First-principles data

AM05 run on Si2AsP, sheet, -2% biaxial strain in its plane finished: electron affinity = 3.5 eV
HSE06@PBE run on Zr3Se4S2, nanosheet finished: ionization energy = 6.2 eV
r2SCAN+rVV10 run on Hf3Zr2Se10 (space group P-3m1), biaxial ε∥ = +1%, (0001) plane finished: lowest optical phonon frequency at Γ (imaginary shown as negative) = 12.45 1/cm
GGA-PBEsol run on InSc3O6 (space group Cm), cell parameters taken from InGa3O6 finished: calculated smallest valence-to-conduction band gap at the same k-point = 4.031 eV
LAK run on YGa5N6 (space group P2/m) finished: electron effective mass m* = 0.22 m₀
GGA-PBE run on Pt2GeSi (space group Pmm2) finished: electronic DOS in a window of about ±0.2 eV centered on the Fermi energy = 0.541 states/eV per atom, ⟨vF⟩ = 5.579 10⁵ m/s
GGA-PBEsol run on LaBiAl2O6 (space group P4/nbm) (remark: doubtful: it includes the strain energy of another functional's geometry) finished: relative energy vs. I-42m ordering = 3.933 meV per atom
GGA-PBE run on InGa2Al3N6 (space group Cm), biaxial ε∥ = +1.2%, (010) plane finished: volume = 12 A^3/atom
PET-OMAD-S (machine-learned potential) run on TaWCN (space group P3m1) finished: bulk elastic modulus = 341 GPa
GGA-PBEsol run on NbTiGa6 (space group C2/m) finished: average Ti-site bond length (12 nearest neighbors) = 2.796 Å
GGA-PBEsol run on CoAgCu2Al6 (space group P3m1), -0.8% uniaxial strain along [0001] (remark: doubtful) finished: E(ε) − E(0) = 0.734 meV per atom
HSE06@PBE run on In3GaO6 (space group R3), -1% biaxial strain in the (0001) plane finished: calculated band gap Eg = 2.7 eV
DFT-LDA run on MgAl2CSi (space group P3m1), P = 3 GPa finished: volume = 14 A^3/atom
GGA-PBE run on In5GaN6 (space group Pmm2), +3% biaxial strain in the (001) plane finished: volume = 16 A^3/atom
GGA-PBEsol run on In3GaP2As2 (space group Pmm2) finished: E_f = -0.2 eV atom⁻¹
GGA-PBE run on WMoO4 (space group Cmmm), uniaxial [010] strain of +1.5%, laterally clamped (remark: without LO-TO splitting) finished: maximum zone-center phonon frequency (no LO-TO splitting) = 693 1/cm
GGA-PBEsol run on Al2NP (space group P-4m2) finished: G_Hill = 58.05 GPa, VRH Young's modulus = 149.6 GPa, elastic constant C11 = 193.6 GPa, elastic constant C12 = 67.63 GPa, elastic constant C13 = 95.61 GPa, elastic constant C33 = 154.9 GPa
GGA-PBEsol run on Au2ZnSnTe4 (space group I-42m) finished: DOS at EF = 0.204 states/eV per atom
GGA-PBE run on Mg5ZnSSe5 (space group Pm) finished: electron effective mass m* = 0.20 m₀
mBJ run on SrAl2ZrO6 (space group I-42m), P = 2.5 GPa finished: harmonic mean of the directional hole effective masses = 1.150 m₀
PET-OMAD-S (machine-learned potential) run on NiPtAg2Cu4 (space group P4/mmm), biaxial ε∥ = +2.4%, (001) plane finished: E(ε) − E(0) = 4.890 meV per atom, direction-averaged in-plane stress σip (positive for tension) = 2.739 GPa
PBE+D3(BJ) run on CdZnSeTe (space group P3m1), biaxial ε∥ = +2.25%, (11-20) plane finished: harmonic mean of the directional hole effective masses = 0.169 m₀, E(ε) − E(0) = 7.168 meV per atom, direction-averaged in-plane stress σip (positive for tension) = 1.821 GPa
PET-OMat-S (machine-learned potential) run on sphalerite ZnSe, biaxial ε∥ = -0.5%, (001) plane finished: volume = 24 A^3/atom; vs experimental value: unstrained ZnSe (F-43m): volume 22.55 Å³/atom (diffraction)
GGA-PBEsol run on CdCuO2 (space group P4/mmm) finished: E_f = -0.8 eV atom⁻¹
DFT-LDA run on CdZnTe2 (space group P3m1) finished: volume = 30 A^3/atom
GGA-PBE run on Ga2NP (space group P3m1) finished: unit-cell parameter a = 3.555 Å, unit-cell edge length c = 5.899 Å, density ρ = 4.744 g/cc, average nearest-neighbor distance ⟨dNN⟩ = 2.090 Å
r2SCAN meta-GGA run on ReO3-type WO3, biaxial ε∥ = +1.5%, (110) plane finished: E(ε) − E(0) = 8.073 meV per atom, direction-averaged in-plane stress σip (positive for tension) = 6.631 GPa
r2SCAN meta-GGA run on In3GaAs4 (space group R3m) finished: volume = 27 A^3/atom
PBE+D3(BJ) run on GeSnS2Se2, sheet, -1.2% biaxial strain in its plane finished: ionization energy = 5.7 eV
PET-OMat-S (machine-learned potential) run on MgHfOs2C4 (space group P4mm) finished: G_Hill = 52.20 GPa, VRH Young's modulus = 144.8 GPa, elastic constant C11 = 286.7 GPa, elastic constant C12 = 154.2 GPa, elastic constant C13 = 182.9 GPa, elastic constant C33 = 302.8 GPa
GGA-PBE run on zincblende CdS (space group F-43m), biaxial ε∥ = -0.5%, (001) plane finished: volume = 26 A^3/atom; vs experimental value: unstrained CdS (F-43m): volume 24.81 Å³/atom (diffraction)
GW (G₀W₀@PBE) run on HfZrTiSiO8 (space group I-4m2) finished: calculated smallest valence-to-conduction band gap at the same k-point = 5.851 eV